Simulation summary

Crystal	Space group	System	Method	Remark	Calculated bandgap [eV]	observed
YSc3InN5	Cm	+2.4% uniaxial strain along [010]	LDA	-	0.59	-
rhombohedral CrBr₃	-	biaxially strained by -1.5% in the (0001) plane	PBE0	-	3.58	unstrained CrBr3 (R-3): optical gap = 1.68 eV (4.2 K, optical absorption)
CdHgPBr	Pmm2	+0.5% uniaxial strain along [010]	PBE+D3(BJ)	-	0.96	-
ordered AuGaS₀.₇₅Se₁.₂₅	No. 156	-	LDA	-	0.00	-
Ta₃SbSe₁₀	No. 25	-	r²SCAN	-	0.00	-
WSSe	No. 156	-	LDA	-	0.00	WSSe (R3m): optical gap = 1.84 eV (film, 1 layer, photoluminescence band centre)
InGa2As2Sb	Imm2	-	PBEsol	-	0.00	-
InYO3	P3m1	on the lattice of LaYO3	r²SCAN	-	1.58	unstrained InYO3 (P63cm): band gap = 3.8 eV (powder, diffuse reflectance edge)
ZrNbN₂	No. 123	biaxially strained by -3% in the (001) plane	revPBE	-	0.00	-
GeS₂	No. 137	-	GW (G0W0 from PBE)	-	2.16	GeS2 (amorphous): optical gap = 3.07 eV
orthorhombic tridymite (SiO₂)	No. 20	+1.5% [100] uniaxial strain	PBE	-	5.50	unstrained SiO2 (amorphous, fused silica): band gap = 8.9 eV
LiScF₄	No. 166	-	HSEsol	-	8.32	-
K4CdP2	R-3m	-	revTPSS	-	0.98	-
TeO3	R-3c	-4.5% biaxial strain in the (0001) plane, other dimensions held	HSE06@PBE	-	3.08	unstrained TeO3 (R-3c): optical gap = 3.1 eV (at an unstated temperature, by diffuse reflectance)
HAlO₂	-	2D form, +2.4% in-plane uniaxial strain perpendicular to the shortest lattice vector, other dimensions fixed	HSEsol	doubtful: the run may have ended in a false, metastable or unconverged electronic or spin state	5.90	-
SrPbO₃	No. 140	constrained to the BaPbO₃ lattice	WC	doubtful: the gap is so narrow that the bands may be crossed or inverted	0.10	unstrained SrPbO3 (Pnma): band gap = 1.76 eV (optical)